DFT results

DFT (PBE) gives ordered Sc$_{0.5}$Al$_{0.5}$N [R-3m, no. 166] a V/N of 10.0 Å³/atom.
rev-vdW-DF2 gives HfZr$_{2}$S$_{6}$ [P-3m1, no. 164] a ΔE$_{f}$ of -1.72 eV/atom.
DFT (r2SCAN) predicts that AlB2-type zirconium boride (remark: without LO-TO splitting) has a highest phonon wavenumber at q = 0 (without LO–TO splitting) of 772 1/cm.
SevenNet-l3i5 (machine-learned potential) gives La$_{2}$CoO$_{4}$ [I4/mmm, no. 139] (+2.4% biaxial strain in the (001) plane) a V/N of 14.2 Å³/atom. Experimentally, unstrained La2CoO4 (Cmce) has a volume of 13.50 Å³/atom (diffraction).
MACE-MPA-0 (machine-learned potential) predicts that DyTiSi [P4/nmm, no. 129] has a V/N of 20.1 Å³/atom.
DFT (PBE) predicts that GaFeO$_{3}$ [R32, no. 155] (+2.4% biaxial strain in the (11-20) plane) (remark: not the ground state) has a strain component in the direction normal to (11-20) of -2.087 %.
RPBE predicts that alpha-Si3N4 [P31c] (+0.8% biaxial strain in the (10-10) plane) has a m$_{e}$* of 0.72 m₀. Experimentally, Si3N4 (amorphous) has an electron mass of 0.5 m_e (film, approximate value).
WC predicts that IrPt2 [Immm] (+3% biaxial strain in the (001) plane) has a computed energy band gap of 0.00 eV.